First-principles data

BaLaCu₂O₄ (I4̄2m, #121) by GGA-PBE → formation energy -1.86 eV per atom
K2NaP (P63/mmc) by HSE → calculated direct band gap 1.03 eV
KInSe₂ (R3̄m, #166) by r²SCAN → electronic dielectric permittivity ε_el (r2SCAN meta-GGA) 5.93
germanium(II) telluride (R3̄m, #166) by HSEsol → calculated VBM–CBM gap 0.11 eV; vs expt.: GeTe (R3m): optical gap 0.5 eV
ZrCo₆Ge₆ (P6/mmm, #191) by GGA-PBE → density 8.47 g/cc, formation energy ΔE_cp relative to the most competing phases 16 meV/atom, cohesive energy (E_coh) 4.84 eV per atom, N(E_F) 0.56 per eV per atom; vs expt.: density 8.45 g/cm³
alpha-strontium metatantalate by HSE → calculated direct band gap 4.84 eV, density 7.63 g/cc, formation energy ΔE_cp relative to the most competing phases -27 meV/atom; vs expt.: band gap 4.4 eV (orthorhombic)
vanadium(II) oxide (Cmcm, #63) by r²SCAN+U → calculated VBM–CBM gap 2.38 eV
caesium tin iodide (P6₃/mmc, #194) by r²SCAN+rVV10 → V/N 46.2 Å^3/atom; vs expt.: CsSnI3 (Pnma): volume 43.59 Å³/atom (300 K, diffraction)
Na₃Lu₅Au₂O₁₀ (R3̄m, #166), gap: HSE06, wavelength: 589, thickness: 500 by an independent-particle absorption spectrum (r²SCAN, shifted to HSE06's gap) → calculated blueshift of the optical absorption onset from the electronic band gap 0.00 eV, difference in optical absorption threshold between polarizations 1.13 eV, α(589 nm) 0.00 per μm, photovoltaic efficiency limit for an absorber thickness of 500 nm 0.6 %, refractive index at a wavelength of 589 nm 2.17, Δn at 589 nm 0.189
Li₅Zn₂Al (P2₁/m, #11) by GGA-PBE → formation energy -0.17 eV per atom
RbMnBr3 (P63/mmc) by r²SCAN+rVV10 → formation energy -1.56 eV per atom
P3N5 (Pbam) by r²SCAN → G 184 GPa, tensile modulus 442 GPa